When Mo4AlS8 in F-43m is calculated with WC (remark: doubtful: the smearing may have much effect on the result), the spin polarization P close to the Fermi level is -9.69 % and the max. atomic spin moment ms is 0.125 μ_B.
We ran MACE-MPA-0 (machine-learned potential) on Zr2Ta3C5 (zirconium tantalum carbide) in R-3m (remark: without LO-TO splitting) and found that its ω_max(Γ) is 656 cm^-1.
When monoclinic Nb6C5 in C2/m is calculated with DFT (PBEsol), the V/N is 11.9 A^3/atom. Experiment gives it a volume of 12.00 Å³/atom (diffraction).
When a 2D sheet of CrGe2MoTe6 is calculated with PW91, the electron affinity χ is 4.80 eV.
We ran rVV10 on S4SbV in P-6m2 and found that its E_form is -0.39 eV per atom.
We ran PBE+D3(BJ) on Cl8I3Sb in P-1 (remark: without LO-TO splitting) and found that its ω_max(Γ) is 341 cm^-1.
When Sr2TiTaO6 (strontium titanium tantalum oxide) in P4/mmm is calculated with DFT (PBEsol), the V/N is 12.5 A^3/atom.
When BiSeCl (bismuth selenochloride) in Pnma is calculated with HSE06@PBE, the calculated band gap is 2.34 eV.
When Cd3SSe5Zn3 in P3m1 is calculated with DFT (PBEsol), the conduction-band effective mass is 0.07 mₑ.
We ran DFT (PBE) on Cr2HfCN2 in I4/mmm (+6.75% shear strain between [110] and [001]) (remark: not the ground state) and found that its ⟨dNN⟩ is 2.056 Å, its minimum distance from N to its nearest neighbors is 1.998 Å and its largest N–ligand distance in the first coordination shell is 2.347 Å.
We ran DFT (PBE) on W2MoO9 (tungsten molybdenum oxide) in Cmmm (biaxial ε∥ = +0.8%, (100) plane) and found that its largest W–ligand distance in the first coordination shell is 1.930 Å and its (100) out-of-plane strain is -0.240 %.
We ran PBE+D4 on Li6MgCl8 in Fm-3m (-2.25% biaxial strain in the (110) plane, other dimensions held) and found that its calculated smallest valence-to-conduction band gap at the same k-point is 6.437 eV.
When GeO8Si2Sn in Pm (biaxial ε∥ = +2%, (001) plane) is calculated with PBE+D3, the calculated band gap is 2.13 eV.
We ran SCAN on FeGa2Te4 in P-42m and found that its max. atomic spin moment ms is 3.284 μ_B.
We ran r2SCAN meta-GGA on thiospinel CuTi2S4 in Fd-3m (-2% biaxial strain in the (001) plane) and found that its E_strained − E_unstrained is 6.876 meV per atom and its mean biaxial stress (tension positive) is -3.085 GPa.
When low quartz (silicon dioxide) is calculated with r2SCAN meta-GGA, the compression modulus is 38 GPa. Measurements on it find a bulk modulus of 36.6 GPa (quartz, isotropic polycrystalline average).
We ran DFT (PBEsol) on Sc2TiBiO6 in R3 and found that its softest optical mode frequency at q = 0 (negative if unstable) is 88.12 cm^-1.
We ran PET-MAD-S 1.6 (machine-learned potential) on GeZnSSe in Pmm2 (remark: without LO-TO splitting) and found that its ω_max(Γ) is 304 cm^-1.
We ran rSCAN on Al4AsP3 in Amm2 and found that its V/N is 21.1 A^3/atom.
When Ba2TiPbO6 in Amm2 (-0.75% biaxial strain in the (001) plane) is calculated with r2SCAN meta-GGA, the V/N is 14.5 A^3/atom.
When Al2CS in R3m is calculated with DFT (PBEsol), the C13 is 35.60 GPa, the C33 is 169.1 GPa and the C44 is 42.71 GPa.
We ran r2SCAN meta-GGA on ScInN2 (scandium indium nitride) in P-3m1 and found that its hole conductivity effective mass (directional harmonic mean) is 0.428 mₑ and its configurational energy (P3m1 ordering taken as zero) is -7.522 meV per atom.
When PtIrNi2Si4 (platinum iridium nickel silicide) in Pm is calculated with SevenNet-0 (machine-learned potential), the softest optical mode frequency at q = 0 (negative if unstable) is 67.79 cm^-1.
When vacancy-ordered double perovskite Cl6Rb2W in Fm-3m (biaxial ε∥ = -2%, (111) plane) is calculated with DFT (PBEsol), the density of electronic states g(E) within roughly 0.2 eV on either side of the Fermi level is 1.090 states/eV per atom, the E_strained − E_unstrained is 3.198 meV per atom and the mean biaxial stress (tension positive) is -0.804 GPa.
We ran MACE-MPA-0 (machine-learned potential) on SnGe3Si2N8 in Pm and found that its Debye temperature derived from elastic moduli is 525.8 K.
When Ge2SeTe in P21/m (+3.6% shear, axes [010] and [100]) is calculated with GW (G₀W₀@PBE), the calculated band gap is 0.36 eV.
We ran SevenNet-0 (machine-learned potential) on BeHg2STe2 in Imm2 (remark: doubtful: it relaxed to a cell whose proportions differ from the given one's by over 8%) and found that its V/N is 27.9 A^3/atom.
We ran SCAN on AlCo6P4 (aluminum cobalt phosphide) in P-6m2 and found that its density of electronic states g(E) within roughly 0.4 eV on either side of the Fermi level is 0.573 states/eV per atom.
When Ge2Ni6P in P-62m (at p = 4 GPa) is calculated with DFT (PBEsol), the V/N is 11.1 A^3/atom.
We ran DFT (PBEsol) on La2ZnTiO6 (lanthanum zinc titanate) in R-3 (biaxial ε∥ = -3%, (0001) plane) and found that its calculated band gap is 2.96 eV. In the lab, unstrained La2ZnTiO6 (P21/c) shows a band gap of 3.9 eV (powder, diffuse reflectance).
We ran DFT (PBE) on Zr2VRe3 in P63/mmc and found that its total magnetic moment per atom is 0.00 μ_B/atom.
When L12 Fe3Pd is calculated with revPBE, the density of electronic states g(E) within roughly 0.2 eV on either side of the Fermi level is 1.177 states/eV per atom, the mean Fermi speed is 2.961 10⁵ m/s, the spin polarization P close to the Fermi level is -74.50 % and the max. atomic spin moment ms is 2.775 μ_B.